Calculated properties

Crystal, Space group, Functional, Mean atomic volume [A^3/atom], experiment
FePt2SbO8, P2, r²SCAN+U, 11, -
CaLa₂Cu₂ZnSb₄, I4̄2d, DFT-r2SCAN, 24, -
CaInSn, P6₃/mmc, DFT-PBEsol, 28, -
W₃O₅(PO₄)₂, P1̄, r²SCAN+rVV10, 14, W3O5(PO4)2 (Pnma): volume 13.77 Å³/atom (diffraction)
MgIn₅Ga, Pbcm, DFT-r2SCAN, 24, -
Mg₂W₃O₈, P6₃mc, DFT-HSE06, 11, -
Cs2TiSnW2O8(AsO4)2, P3, DFT-r2SCAN, 18, -
YCo4Sn3Sb9, R3, r²SCAN+rVV10, 22, -